Calculated properties

1. RuCu<sub>2</sub>O<sub>5</sub> (space group Imma, #74): DFT (r2SCAN) largest atomic moment 0.50 μB, magnetisation 0.00 T, size of the spin polarisation at Fermi level 0.00 %, lead of parallel spins over the best other order -9 meV per magnetic atom
2. VIr<sub>2</sub>O<sub>7</sub> (space group P2/c, #13): r2SCAN+rVV10 largest atomic moment 0.25 μB, magnetisation 0.00 T, size of the spin polarisation at Fermi level 0.00 %, lead of parallel spins over the best other order -8 meV per magnetic atom
3. manganese(II) orthogermanate (Mn<sub>2</sub>GeO<sub>4</sub>) (space group I-4, #82): r2SCAN+U largest atomic moment 4.06 μB, magnetisation 0.00 T, lead of parallel spins over the best other order -80.2 meV per magnetic atom
4. Al<sub>5</sub>CrTa<sub>12</sub>C<sub>6</sub> (space group P-62m, #189): DFT (r2SCAN) largest atomic moment 3.24 μB, magnetisation 0.00 T, size of the spin polarisation at Fermi level 0.00 %, lead of parallel spins over the best other order -78 meV per magnetic atom
5. MnCoNaRbSe<sub>3</sub> (space group Cmc2<sub>1</sub>, #36): DFT (r2SCAN) largest atomic moment 4.13 μB, magnetisation 0.00 T, size of the spin polarisation at Fermi level 0.00 %, lead of parallel spins over the best other order -95 meV per magnetic atom
6. TaCu<sub>2</sub>O<sub>4</sub> (space group P2<sub>1</sub>/c, #14): DFT (r2SCAN) largest atomic moment 0.63 μB, magnetisation 0.00 T, lead of parallel spins over the best other order -14 meV per magnetic atom
7. Pd<sub>5</sub>V (space group Cmmm, #65): DFT (r2SCAN) largest atomic moment 1.59 μB, magnetisation 0.00 T, size of the spin polarisation at Fermi level 0.00 %, lead of parallel spins over the best other order -15 meV per magnetic atom
8. VIrBi<sub>2</sub>Te<sub>6</sub> (space group R-3m, #166): r2SCAN+rVV10 largest atomic moment 2.60 μB, magnetisation 0.12 T, size of the spin polarisation at Fermi level 40 %, lead of parallel spins over the best other order 6 meV per magnetic atom
9. Tc<sub>4</sub>Sr<sub>3</sub>O<sub>12</sub> (space group Im-3m, #229): DFT (r2SCAN) largest atomic moment 1.09 μB, magnetisation 0.00 T, size of the spin polarisation at Fermi level 0.00 %, lead of parallel spins over the best other order -263 meV per magnetic atom
10. SnCu<sub>3</sub>O<sub>5</sub> (space group P1, #1): r2SCAN+rVV10 largest atomic moment 0.60 μB, magnetisation 0.00 T, lead of parallel spins over the best other order -70 meV per magnetic atom
11. Fe<sub>5</sub>Y<sub>2</sub>Li<sub>3</sub>Te<sub>10</sub> (space group C2/m, #12): DFT (r2SCAN) (remark: the magnetic order is undecided) largest atomic moment 3.50 μB, magnetisation 0.00 T, size of the spin polarisation at Fermi level 0.00 %, lead of parallel spins over the best other order -52 meV per magnetic atom
12. NbAuMnS<sub>4</sub> (space group I222, #23): r2SCAN+rVV10 largest atomic moment 4.09 μB, magnetisation 0.00 T, lead of parallel spins over the best other order -10 meV per magnetic atom
13. Ag11Mg11Fe3AlO3F39 (space group P1): DFT (r2SCAN) (remark: the magnetic order is undecided) largest atomic moment 3.99 μB, lead of parallel spins over the best other order -160 meV per magnetic atom
14. CrBiGeO<sub>5</sub> (space group P2<sub>1</sub>/c, #14): r2SCAN+U+rVV10 (remark: the magnetic order is undecided) largest atomic moment 2.42 μB, magnetisation 0.38 T, lead of parallel spins over the best other order 0.0 meV per magnetic atom
15. AlNi<sub>12</sub>O<sub>26</sub> (space group R-3, #148): DFT (r2SCAN) largest atomic moment 0.04 μB, magnetisation 0.03 T, size of the spin polarisation at Fermi level 53 %
16. V4Pd3Cu (space group C222): DFT (r2SCAN) (remark: the magnetic order is undecided) largest atomic moment 1.55 μB, magnetisation 0.70 T, size of the spin polarisation at Fermi level 2 %, lead of parallel spins over the best other order 9 meV per magnetic atom
17. AlGaCo (space group Cmcm, #63): DFT (r2SCAN) largest atomic moment 0.63 μB, magnetisation 0.00 T, size of the spin polarisation at Fermi level 0.00 %, lead of parallel spins over the best other order -11 meV per magnetic atom
18. Mo<sub>3</sub>Te<sub>5</sub> (space group Cm, #8): r2SCAN+rVV10 (remark: the magnetic order is undecided) largest atomic moment 0.29 μB, magnetisation 0.02 T, size of the spin polarisation at Fermi level 3 %, lead of parallel spins over the best other order 0.0 meV per magnetic atom
19. Pd<sub>4</sub>Ni<sub>4</sub>Te (space group I4/mmm, #139): DFT (r2SCAN) largest atomic moment 0.83 μB, magnetisation 0.30 T, size of the spin polarisation at Fermi level 44 %, lead of parallel spins over the best other order 9 meV per magnetic atom
20. Pd<sub>2</sub>Mn<sub>2</sub>Ti (space group Immm, #71): DFT (r2SCAN) largest atomic moment 3.91 μB, magnetisation 0.00 T, size of the spin polarisation at Fermi level 0.00 %, lead of parallel spins over the best other order -243 meV per magnetic atom
21. InMn<sub>3</sub>F<sub>9</sub> (space group Cm, #8): r2SCAN+U largest atomic moment 4.09 μB, magnetisation 0.00 T, lead of parallel spins over the best other order -17.5 meV per magnetic atom
22. Al<sub>2</sub>Ru<sub>3</sub>Cr (space group P-3m1, #164): DFT (r2SCAN) (remark: the magnetic order is undecided) largest atomic moment 2.10 μB, magnetisation 0.00 T, size of the spin polarisation at Fermi level 0.00 %, lead of parallel spins over the best other order -1 meV per magnetic atom
23. CuMgO₂ (space group C2/m, No. 12): DFT (r2SCAN) largest atomic moment 0.66 μB, magnetisation 0.00 T, lead of parallel spins over the best other order -8 meV per magnetic atom
24. Sc<sub>2</sub>Fe<sub>2</sub>Ba<sub>3</sub>As<sub>2</sub>O<sub>5</sub> (space group I4/mmm, #139): DFT (r2SCAN) largest atomic moment 2.99 μB, magnetisation 0.00 T, lead of parallel spins over the best other order -335 meV per magnetic atom
25. Pd<sub>5</sub>CoVMg (space group P4/mmm, #123): DFT (r2SCAN) (remark: the magnetic order is undecided) largest atomic moment 2.05 μB, magnetisation 0.00 T, size of the spin polarisation at Fermi level 0.00 %
26. Co<sub>5</sub>SiP<sub>2</sub> (space group P4/nmm, #129): r2SCAN+rVV10 (remark: the magnetic order is undecided) largest atomic moment 0.41 μB, magnetisation 0.01 T, size of the spin polarisation at Fermi level 2 %, lead of parallel spins over the best other order -2 meV per magnetic atom
27. Sn<sub>2</sub>CoO<sub>2</sub>F<sub>3</sub> (space group P2<sub>1</sub>/c, #14): r2SCAN+U+rVV10 largest atomic moment 2.64 μB, lead of parallel spins over the best other order -13 meV per magnetic atom
28. InCo<sub>6</sub>N<sub>3</sub> (space group Cm, #8): DFT (r2SCAN) (remark: the magnetic order is undecided) largest atomic moment 1.55 μB, magnetisation 0.03 T, size of the spin polarisation at Fermi level 39 %
29. Al<sub>2</sub>Co<sub>5</sub>Te<sub>3</sub> (space group P-3m1, #164): r2SCAN+rVV10 (remark: the magnetic order is undecided) largest atomic moment 2.13 μB, magnetisation 0.00 T, size of the spin polarisation at Fermi level 0.00 %, lead of parallel spins over the best other order 0.0 meV per magnetic atom
30. FeSc<sub>6</sub>Te<sub>2</sub> (space group P-62m, #189): DFT (r2SCAN) largest atomic moment 2.39 μB, magnetisation 0.13 T, size of the spin polarisation at Fermi level 3 %, lead of parallel spins over the best other order 16 meV per magnetic atom
31. rubidium ferrite (RbFeO<sub>2</sub>) (space group R-3c, #167): r2SCAN+U largest atomic moment 3.66 μB, magnetisation 0.00 T, lead of parallel spins over the best other order -343 meV per magnetic atom [experiment: RbFeO2 (Pbca): ordered moment 3.925 μB (for Fe, neutron powder diffraction)]
32. In3MoO6 (space group Ia-3): r2SCAN+U largest atomic moment 1.81 μB, magnetisation 0.00 T, lead of parallel spins over the best other order -9 meV per magnetic atom